1. KTlPdCl$_{3}$Br in Pm, No. 6: HSE06 highest phonon frequency at q = 0 for the cell used in the calculation 323.3 1/cm, enthalpy of mixing ΔH$_{mix}$ from the Amm2 end members Tl$_{2}$PdCl$_{3}$Br and K$_{2}$PdCl$_{3}$Br 0.682 meV per atom
2. MgNbVO$_{2}$F$_{8}$ in Cm, No. 8: r²SCAN+D3(BJ) highest phonon frequency at q = 0 for the cell used in the calculation 1123 1/cm, enthalpy of mixing ΔH$_{mix}$ from the C2/m end members MgV$_{2}$O$_{2}$F$_{8}$ and MgNb$_{2}$O$_{2}$F$_{8}$ 2.683 meV per atom
3. AgGa$_{2}$AsS$_{2}$ in I$\bar{4}$m2, No. 119: r2SCAN highest phonon frequency at q = 0 for the cell used in the calculation 344.1 1/cm
4. BaMgSbH in P3m1, No. 156: PBEsol highest phonon frequency at q = 0 for the cell used in the calculation 947.3 1/cm
5. Cd$_{3}$HgSn$_{4}$Se$_{4}$ in P3m1, No. 156: r2SCAN (remark: doubtful: the cells may differ in a second way, such as a distortion that only some of them made, so their differences needn't come from the stated change) highest phonon frequency at q = 0 for the cell used in the calculation 189.9 1/cm, enthalpy of mixing ΔH$_{mix}$ from the P3m1 end members HgSnSe and CdSnSe -9.009 meV per atom
6. lutetium niobate in P4/nbm, No. 125: MACE-MPA-0+D3(BJ) (machine-learned potential) highest phonon frequency at q = 0 for the cell used in the calculation 773.9 1/cm
7. MnCu$_{2}$SiS$_{4}$ in Pmn2$_{1}$, No. 31: HSE06 highest phonon frequency at q = 0 for the cell used in the calculation 527.4 1/cm, maximum local spin moment 4.468 μ_B [measured: ordered moment = 4.1 μB (for Mn, 2 K, neutron powder diffraction)]
8. Mg$_{2}$Zn$_{2}$Se$_{3}$Te in Cm, No. 8: HSE06 highest phonon frequency at q = 0 for the cell used in the calculation 306.2 1/cm, enthalpy of mixing ΔH$_{mix}$ from the Cm end members Zn$_{4}$Se$_{3}$Te and Mg$_{4}$Se$_{3}$Te 32.57 meV per atom